DFT results

crystal & symmetry & case & measured & method & remark & enthalpy of formation [eV per atom] \\
\hline
Sc$_{4}$TiN$_{4}$P & #8 & - & - & PBEsol & - & -1.81 \\
6H-SiC & P63mc & started as P63mc (form 2) & formation enthalpy = -74.5 kJ/mol (6-layer polytype, at 298 K, by electromotive force measurements) & PBE & doubtful: it includes the strain energy of another functional's geometry & -0.23 \\
Cu$_{2}$Zn$_{3}$O$_{5}$ & #44 & - & - & r2SCAN & - & -1.19 \\
LuSc$_{3}$AlN$_{5}$ & #160 & - & - & PBE & - & -1.70 \\
TiNbO$_{4}$ & #65 & - & - & r2SCAN & doubtful: it includes the strain energy of another functional's geometry & -3.04 \\
In$_{2}$Al$_{2}$SbPAs$_{2}$ & #1 & P1 chemical order, 67% hetero-pairs & - & PET-OMAD-S+D3(BJ) (machine-learned potential) & - & -0.18 \\
Rb$_{2}$Bi$_{3}$ & #69 & - & - & PBE & - & -0.29 \\
Lu5Fe2In4 & Pbam & - & - & PBE & - & -0.30 \\
LuScO$_{2}$Cl$_{2}$ & #99 & - & - & SevenNet-l3i5+D3(BJ) (machine-learned potential) & doubtful: it relaxed to a cell whose proportions differ from the given one's by over 8% & -3.09 \\
lithium bismuthate & #148 & - & - & optB88-vdW & - & -1.30 \\
Ag$_{6}$GeMoS$_{8}$ & #6 & - & - & PBE & doubtful: it includes the strain energy of another functional's geometry & -0.23 \\
Ce$_{2}$TeS & #123 & - & - & PBEsol & - & -1.53 \\
scandium aluminate & #12 & - & - & RPBE & doubtful: it includes the strain energy of another functional's geometry & -3.13 \\
TaSi$_{4}$C$_{5}$ & #160 & - & - & PET-OMat-S (machine-learned potential) & - & -0.11 \\
Cd$_{4}$S$_{2}$SeTe & #156 & - & - & PBEsol & - & -0.51 \\
NbSiAs & #129 & - & - & PET-OMat-S (machine-learned potential) & - & -0.59 \\
Ag$_{2}$CoSn & #129 & - & - & PBEsol & - & 0.06 \\
EuAuAl & #62 & - & - & PBE+U & - & -0.64 \\
NbAg & #51 & - & - & PBE & - & 0.28 \\
sodium iron trifluoride & #63 & - & - & r2SCAN & doubtful: it includes the strain energy of another functional's geometry & -2.63 \\
TiSi$_{7}$C$_{8}$ & #156 & - & - & LDA & - & -0.21 \\
NbHfO4 & P21/m & - & - & PBEsol & - & -3.08 \\
ScCdSi & #187 & - & - & LDA & - & -0.38 \\
Sc$_{2}$YAlO$_{6}$ & #146 & - & - & LDA & - & -3.79 \\